r2SCAN run on Ti35VBeGe35 (space group P1, #1) finished: atomic volume = 15.8 Å³/atom
r2SCAN run on K4Bi3SbO12 (space group R3, #146), (3-2-12) surface (remark: may be polar) finished: E_surf = 0.77 J m-2
r2SCAN run on Fe2Pt3Bi (space group I4/mmm, #139) finished: atomic volume = 17.7 Å³/atom
r2SCAN run on Sc4ZrN5 (space group I4/m, #87), (310) surface finished: E_surf = 1.44 J m-2
the study of a defect (r²SCAN+rVV10, against HSE06's band edges) run on MgBe2Te2Se (space group P3m1, #156), hydrogen in an interstitial position finished: mid-gap defect formation energy in the most favourable chemical-potential limit = 1.04 eV
r2SCAN run on Cs30CdGe32 (space group P2, #3), (011) surface (remark: perhaps lowered by a distortion) finished: E_surf = 0.22 J m-2
r²SCAN+rVV10 run on CsGaSb2 (space group Cmme, #67) finished: ΔH_f = -0.41 eV atom⁻¹
HSE06 run on SrCa2O3 (space group P-3m1, #164) finished: computed E_g (direct) = 5.22 eV, computed electronic band gap E_g with SOC included = 4.89 eV
r²SCAN+D4 run on Sb8Te3 (space group R-3m) finished: compression modulus = 25 GPa
r²SCAN+rVV10, against HSE06's band edges run on Mg3Se2S (space group P-3m1), Li on Mg's site (remark: with a trapped carrier that spread in a larger cell) finished: depth of the impurity acceptor level above the top of the valence band = 0.38 eV, depth ΔE of the deepest defect level from the closer of E_c and E_v = 0.38 eV
RPBE against the same mixture relaxed again run on Fe4BAs2 (space group I4/mcm), compare: mixture finished: RPBE reaction energy for formation from the competing phases = 77 meV/atom
r²SCANh run on In2(CN2)3 (space group P312, #149) finished: magnetic moment per atom = 0.00 μ_B/atom
r²SCAN+rVV10 run on Al2Hf3N6 (space group R-3m, #166) finished: atomic volume = 11.2 Å³/atom
r2SCAN run on Sr2ScAsO6 (space group Fm-3m, #225) finished: magnetic moment per atom = 0.00 μ_B/atom
r2SCAN run on HgZr4N3 (space group R3m) finished: ΔH_f = -1.52 eV atom⁻¹
r2SCAN run on MgB2C2 (space group Pbcm, #57), (102) surface finished: E_surf = 1.56 J m-2
HSE06 run on La2SiO5 (space group P21/c, #14) finished: computed E_g (direct) = 6.27 eV, computed electronic band gap E_g with SOC included = 6.20 eV, crystal density = 5.45 g/cc, formation energy with respect to competing phases = -35 meV/atom [expt.: optical gap = 4.94 eV (undoped, indirect Tauc plot, diffuse reflectance)]
r2SCAN run on NiSn(BO3)2 (space group R-3, #148) finished: compression modulus = 178 GPa
HSE06 without dispersion (on r²SCAN+rVV10's structures) run on HgV2O6 (space group P-1, #2), scheme: MBD-FI, parts: layers finished: exfoliation energy (HSE06, no vdW correction) = 6.9 meV/Å²
r²SCAN+D4 run on Tb4Y6Te15 (space group C2/m) finished: ΔH_f = -1.65 eV atom⁻¹
r2SCAN run on Ti3Si2 (space group P4/mbm), interstitial N finished: interstitial nitrogen binding energy = 2.75 eV, excess volume of the cell with one added N atom over the pristine cell = 2.6 Å3, total magnetic moment of the cell with one extra N atom relative to the pristine cell = 0.00 μB
r²SCAN+rVV10 run on CdS (space group C2/m, #12) finished: atomic volume = 27.5 Å³/atom [expt.: CdS (F-43m): volume = 24.81 Å³/atom (diffraction)]
HSE06 run on Cs2CuAsSe4 (space group I-4, #82) finished: computed energy band gap = 1.66 eV
r²SCAN+rVV10 run on KNaBi2Se4 (space group P2/m, #10) finished: shear modulus of elasticity = 23 GPa, E = 58 GPa
r²SCAN+rVV10 run on Nb5SbSe3 (space group Cm, #8) finished: ΔH_f = -0.71 eV atom⁻¹
HSE06 run on MgZnS2 (space group F-43m, #216) finished: magnetic moment per atom = 0.00 μ_B/atom
RPBE run on Sc4GeS3 (space group Pnnm, #58), (011) surface finished: ΔE_N (RPBE) = 0.16 eV
the study of a defect (r²SCAN, against HSE06's band edges) run on KGeBr3 (space group Pnma, #62), hydrogen in an interstitial position finished: mid-gap defect formation energy in the most favourable chemical-potential limit = 0.48 eV
r2SCAN run on HfZr4N (space group C2/c) finished: atomic volume = 19.9 Å³/atom
r²SCAN+rVV10 run on KNbSe2 (space group P21/m, #11), (10-1) surface finished: E_surf = 0.34 J m-2
r²SCAN+rVV10 run on Ag(BF4)F2 (space group C2/m, #12) finished: ΔH_f = -2.08 eV atom⁻¹
HSE06 run on ZnRe2N4 (space group Pnnm, #58) finished: computed E_g (direct) = 2.68 eV, computed electronic band gap E_g with SOC included = 1.04 eV